Simulation summary

| compound | space group | case | functional | remark | result | expt. |
|---|---|---|---|---|---|---|
| CoFe | Cmmm | - | DFT-PBE | - | net magnetic moment 2.2 μB/atom | CoFe (CuZn type, Pm-3m): saturation moment per atom 2.35 μB (0 K, ordered state) |
| SnSiO4 | R-3m | - | PBE0@PBE | - | calculated band gap 4.3 eV | - |
| HfMn2 | P6_3/mmc | biaxially strained by -1% in the (11-20) plane | LAK | - | calculated band gap 0.0 eV | - |
| W3Se5S | - | sheet, +2% biaxial strain in its plane | rSCAN | doubtful | electron affinity 3.8 eV | - |
| La2LuAl3O9 | Cmmm | at p = 6 GPa | DFT-r2SCAN | - | lattice constant a 5.253 Å; lattice constant b 15.73 Å; lattice constant c 3.708 Å; density 7.345 g/cm³; mean distance to the nearest neighbour 1.998 Å | - |
| Ba10InAl10Bi | Pmm2 | - | SevenNet-l3i5 (machine-learned potential) | - | volume 33 Å³/atom | - |
| In2PSb | P3m1 | +0.5% biaxial strain in the (11-20) plane | SCAN | doubtful: the k-mesh, or the interpolation on it, may be too coarse | density of states within about 0.2 eV of the Fermi level 0.044 states/eV per atom | - |
| AlB4N4P | Cm | - | rev-vdW-DF2 | - | formation energy -0.7 eV/atom | - |
| body-centered tetragonal tin | I4/mmm | - | rSCAN | - | density of states within about 0.2 eV of the Fermi level 0.497 states/eV per atom; mean Fermi velocity 16.15 10⁵ m/s | - |
| ScAlO3 | C2/m | +3% biaxial strain in the (001) plane | DFT-PBEsol | doubtful | mean electron effective mass 1.55 m_e | - |
| MnPd2 | Pnma | +0.5% axial strain in the [001] direction | DFT-PBE | - | density of states within about 0.4 eV of the Fermi level 0.477 states/eV per atom; largest spin moment on one atom 3.780 μB | unstrained MnPd2 (orthorhombic, Pnma): ordered moment 4 μB (powder, for Mn, sample with 32 at% Mn, neutron diffraction) |
| InGa3Se2S2 | P3m1 | - | PBE+D3(BJ) | - | hole mass (harmonic mean over directions) 0.284 m_e; shear modulus (Hill average) 18.57 GPa; Young's modulus (Hill average) 46.46 GPa; elastic constant C11 89.97 GPa; elastic constant C12 24.75 GPa | - |
| Ni3Zn3GaSb | Amm2 | biaxially strained by -1.2% in the (001) plane | DFT-PBEsol | - | calculated band gap 0.0 eV | - |
| B2NP | Cmm2 | - | optB88-vdW | - | lowest optical phonon at the zone centre (negative if imaginary) 43.65 cm⁻¹ | - |
| zirconium dioxide (ZrO2) | P4_2/nmc | +1.5% axial strain in the [001] direction | rigid-ion Morse (force field) | doubtful: this method may have relaxed the cell to another structure than the given one | volume 11 Å³/atom | unstrained ZrO2 (P42/nmc): volume 11.16 Å³/atom (diffraction) |
| TaWCo6 | P-6m2 | - | DFT (LDA) | - | density of states within about 0.2 eV of the Fermi level 0.947 states/eV per atom | - |
| MgCdSn2O6 | R3 | biaxially strained by +1.5% in the (11-20) plane | SevenNet-l3i5+D3(BJ) (machine-learned potential) | - | volume 13 Å³/atom | - |
| PdNiGe2 | Pmc2_1 | - | DFT-r2SCAN | doubtful: it includes the strain energy of another functional's geometry | formation energy -0.3 eV/atom | - |
| GdSeS | P4/nmm | applied [100]–[001] shear of +2.25% | DFT-PBE | - | net magnetic moment 2.3 μB/atom | - |
| Ti4Al2CN | P-3m1 | - | DFT-PBE | - | volume 14 Å³/atom | - |
| Al4TeSeS2 | - | two-dimensional (2D) nanosheet | DFT-r2SCAN | - | hole mass (harmonic mean over directions) 0.243 m_e | - |
| AlBP2 | P3m1 | - | rev-vdW-DF2 | - | volume 15 Å³/atom | - |
| Hf3W2N5 | R-3m | - | DFT-PBEsol | - | volume 11 Å³/atom | - |
| GdGa3O6 | Cm | on the lattice of InGa3O6 | MACE-MPA-0 (machine-learned potential) | - | lowest optical phonon at the zone centre (negative if imaginary) -54.03 cm⁻¹ | - |
| GeSc2Se2Te2 | I-4m2 | biaxially strained by +1.6% in the (001) plane | DFT-HSE06 | doubtful: the step to a band edge, which was taken from another method's bands, may not hold here | calculated band gap 0.8 eV | - |
| gallium(II) telluride (GaTe) | - | two-dimensional (2D) nanosheet, biaxially strained in plane by +2% | r2SCAN+rVV10 | - | hole mass (harmonic mean over directions) 1.478 m_e | - |
| K3Ni2F9 | P63/mmc | - | PBE+U | - | formation energy -2.5 eV/atom | - |
| tin(II) sulfide (SnS) | Pnma | -1% axial strain in the [001] direction | SevenNet-l3i5 (machine-learned potential) | without LO-TO splitting | highest zone-center phonon frequency 263 cm-1 | - |
| Ga6AlP3As4 | R3m | uniaxial strain ∥ [11-20]: +3%, transverse dimensions constant | DFT-PBEsol | - | hole mass (harmonic mean over directions) 0.140 m_e; energy relative to the unstrained cell 8.041 meV/atom; uniaxial stress, positive in tension 4.018 GPa | - |
| SnZnO2 | P4mm | at 1.5 GPa | DFT (LDA) | - | mean electron effective mass 0.43 m_e | - |
| LuScInN3 | Imm2 | - | DFT-PBEsol | - | lowest optical phonon at the zone centre (negative if imaginary) 107.5 cm⁻¹; mean electronic relative permittivity 9.600; long-wavelength refractive index (mean over directions) 3.098 | - |
| 2H-silicon carbide | - | B4-type starting model | LAK | doubtful: it includes the strain energy of another functional's geometry | energy relative to the R3m structure 4.25 meV/atom | - |